First-principles data

hybrid DFT (HSE06) predicts that ZrFe6Ge4Si2 (P6/mmm, hexagonal) (remark: doubtful: this method may have relaxed the cell to another structure than the given one) has an atomic volume of 14.2 Å^3/atom. DFT (r2SCAN) gives Al7N3Sb2As2 (P1, triclinic) an atomic volume of 17.5 Å^3/atom. Measurements on CuMoO4 (P-1) find a volume of 12.68 Å³/atom (diffraction). SevenNet-l3i5 (machine-learned potential) predicts that CuMoO4 (P2/c) has an atomic volume of 11.4 Å^3/atom. DFT (r2SCAN) gives PtNi2Si6 (I4/mmm, tetragonal) an atomic volume of 14.0 Å^3/atom. PET-OMAD-S (machine-learned potential) gives CdHg3S2TeSe (Imm2, orthorhombic) (Imm2 site ordering, fraction of unlike pairs = 50%) an atomic volume of 28.3 Å^3/atom. DFT (PBEsol) gives YCu2O4 (I41/a, tetragonal) (-1.5% biaxial strain parallel to (001)) an atomic volume of 10.5 Å^3/atom. r2SCAN+rVV10 gives MnRe2O8 (manganese(II) perrhenate) (P-3m1, trigonal) (+1% biaxial strain parallel to (0001)) (remark: not the ground state) an atomic volume of 15.6 Å^3/atom. DFT (PBEsol) predicts that Hf2Ge (I4/mcm) (+3% uniaxial strain along [110]) has an atomic volume of 19.1 Å^3/atom.